First-principles data

| crystal | symmetry | case | method | remark | result | lab value |
|---|---|---|---|---|---|---|
| AlCuSe2 | Pm | at 0.5 GPa | HSE06+D3(BJ) | - | average volume per atom 19.6 Å^3/atom | AlCuSe2 (I-42d) at ambient pressure: volume = 21.54 Å³/atom (diffraction) |
| LaNiSb | P63/mmc | - | r2SCAN | - | average volume per atom 23.8 Å^3/atom | - |
| AuGaLa4 | P4/mmm | - | MACE-MPA-0 (machine-learned potential) | - | formation enthalpy -0.44 eV/atom | - |
| In2P2S2SeTe5 | P1 | -0.5% uniaxial strain along [010] | PBEsol | without LO-TO splitting | highest optical phonon frequency at Γ 505 cm⁻¹ | - |
| CdCN2 | I-42d | -0.75% biaxial strain in the (100) plane | HSE06 | - | lattice constant c 5.564 Å; ρ_calc 3.710 g/cm3; nearest-neighbor distance averaged over all atoms 1.466 Å; shortest bond length from N to its first coordination sphere 1.221 Å; largest N–ligand distance in the first coordination shell 1.221 Å; lattice strain Δd/d0 of the (100) planes 1.401 % | - |
| CsCdClBr2 | P21/m | - | r2SCAN+D3(BJ)-ATM | - | total (electronic + ionic) dielectric constant 7.4 | - |
| BrSSc | C2/m | - | r2SCAN+D3(BJ) | - | lattice parameter along the a axis 13.30 Å; length of lattice vector b 4.173 Å; lattice constant c 7.131 Å; ρ_calc 3.108 g/cm3; nearest-neighbor distance averaged over all atoms 2.504 Å; lattice parameter β (conventional cell) 122.1 deg | - |
| GaIn5S8 | I-4 | +2% uniaxial strain along [110] | PBEsol | - | average volume per atom 23.0 Å^3/atom | - |
| Sn2Cu | I4/mcm | - | HSE06 | - | average volume per atom 21.0 Å^3/atom | - |
| HfO6SiSn2 | R3 | -3% biaxial strain in the (0001) plane, other dimensions held | sX-LDA | - | theoretical band gap 1.76 eV | - |
| Hf2IrCu | Fm-3m | on the lattice of Hf2FeCu | PBEsol+SOC | - | theoretical band gap 0.00 eV | - |
| Na2SiSrTe4 | I-42m | - | PBEsol | - | electron effective mass 0.36 mₑ | - |
| Cl5K2OW | I4mm | on the lattice of Rb2WOCl5 | r2SCAN | - | nearest-neighbor distance averaged over all atoms 2.501 Å; average of the 12 shortest interatomic distances from the K site 3.515 Å | - |
| CuNb2Sb3 | P-4m2 | -1.5% uniaxial strain along [001] | PET-MAD-S 1.6 (machine-learned potential) | - | energy relative to the unstrained structure 2.191 meV atom⁻¹; axial stress under uniaxial loading (tensile positive) -2.402 GPa | - |
| AgPt3 | Cmmm | - | r2SCAN+D3(BJ)-ATM | - | average volume per atom 15.5 Å^3/atom | AgPt3 (Pm-3m): volume = 14.83 Å³/atom (diffraction) |
| Mo2N4TaW | P-3m1 | - | PBEsol | - | theoretical band gap 0.00 eV | - |
| K4Rb4SSe3 | Pm | - | r2SCAN | - | average volume per atom 35.2 Å^3/atom | - |
| AuGeLa | P-6m2 | - | HISS+SOC | - | theoretical band gap 0.00 eV | - |
| CuHfRh2 | P4/mmm | - | vdW-DF3-opt1 | - | density of states N(E) averaged over approximately EF ± 0.2 eV 0.861 states/eV per atom; mean magnitude of the group velocity on the Fermi surface 2.969 10⁵ m/s | - |
| GeMnRhTi | F-43m | - | LDA | doubtful: the gap is so narrow that the bands may be crossed or inverted | theoretical band gap 0.13 eV | - |
| RhSi2 | Fm-3m | - | PBEsol | - | c44 31.43 GPa; Voigt-Reuss-Hill Poisson ratio ν_VRH 0.444; polycrystalline longitudinal sound velocity 5.820 km s⁻¹; polycrystalline transverse sound velocity 1.848 km s⁻¹; Debye temperature from elastic constants 254.5 K | - |
| CaSr3S4 | P4/mmm | +1.5% biaxial strain in the (100) plane | r2SCAN | - | total (electronic + ionic) dielectric constant 12.0 | - |
| O2Po | Fm-3m | +3% biaxial strain in the (001) plane | SOGGA | without LO-TO splitting | highest optical phonon frequency at Γ 460 cm⁻¹ | - |
| BaN2 | C2/c | - | PBEsol | - | lattice parameter along the a axis 7.038 Å; length of lattice vector b 4.354 Å; lattice constant c 7.192 Å; ρ_calc 5.155 g/cm3; nearest-neighbor distance averaged over all atoms 1.684 Å; lattice parameter β (conventional cell) 104.8 deg | a = 7.175, b = 4.396, c = 7.239 Å (powder neutron diffraction, on the paper's own axes) |
| GaGeSb | P-3m1 | - | LDA | - | density of states N(E) averaged over approximately EF ± 0.2 eV 0.076 states/eV per atom | - |
| InNi2Sn | P4/mmm | - | PET-OMat-S (machine-learned potential) | - | c44 28.52 GPa; Voigt-Reuss-Hill Poisson ratio ν_VRH 0.399; polycrystalline longitudinal sound velocity 3.973 km s⁻¹; polycrystalline transverse sound velocity 1.631 km s⁻¹; Debye temperature from elastic constants 219.0 K | - |
| GaMgPdRh | F-43m | - | LDA | - | average volume per atom 13.8 Å^3/atom | - |
| Al2InN4Sc | C2/m | +1.6% biaxial strain in the (100) plane | r2SCAN | - | lowest ω_opt(Γ) (< 0 if imaginary) 164.1 cm⁻¹; lattice thermal conductivity (κxx + κyy + κzz)/3 at 300 K 9.679 W m-1 K-1; average κL at 300 K (isotopically pure) 9.683 W m-1 K-1 | - |
| CaF4Ge | Amm2 | - | r2SCAN | - | lowest ω_opt(Γ) (< 0 if imaginary) 100.5 cm⁻¹; mean high-frequency relative permittivity 2.683; direction-averaged n(0) 1.638 | - |
| AlAsO4 | F-43m | - | BLYP | - | electron effective mass 0.50 mₑ | - |
| Ti4AuInC2 | P-6m2 | - | r2SCAN | - | average volume per atom 14.4 Å^3/atom | - |
| Al4As2PSb | R3m | - | GFN1-xTB (tight binding) | without LO-TO splitting | highest optical phonon frequency at Γ 408 cm⁻¹ | - |